Formula, Symmetry, Case, Functional, Calculated energy band gap [eV], measured
Ag2Se, "Fm-3m, no. 225", "+2.4% biaxial strain in the (001) plane, other dimensions held", PBEsol, 0.00, unstrained Ag2Se (P212121): band gap = 0.08 eV (293 K)
3R-MoSe2, -, -0.75% biaxial strain in the (0001) plane, PBE+D3(BJ), 0.76, "MoSe2 (R3m): optical gap = 1.54 eV (nanostructure, 1 layer, photoluminescence)"
TlSbPF, R3m, -, LDA, 0.00, -
ordered CdS0.5Se0.5, "P3m1, no. 156", -, WC, 0.58, -
α-HgI2, -, +1.2% biaxial strain in the (001) plane, PBEsol0, 2.52, "unstrained HgI2 (P42/nmc): band gap = 2.15 eV (298 K, direct)"
SrIn2SbP, "P63mc, no. 186", +1% uniaxial strain along [0001], RPBE, 0.25, -
B2 CoFe, -, at 3 GPa, LDA (VWN), 0.00, "CoFe (phase not stated) at ambient pressure: band gap = 0 eV (metallic, no gap)"
PbGe, "F-43m, no. 216", +0.75% biaxial strain in the (110) plane, WC, 0.00, -
ordered Cd0.5Zn0.5O, "P3m1, no. 156", -, HSEsol, 1.36, -
Zr6CN5, "C2/m, no. 12", on the lattice of Ti6CN5, optB88-vdW, 0.00, -
YScInN3, "P3m1, no. 156", -, GW (G₀W₀@PBE), 1.98, -
InAlO3, "R3c, no. 161", -, PBE0@PBE, 4.53, -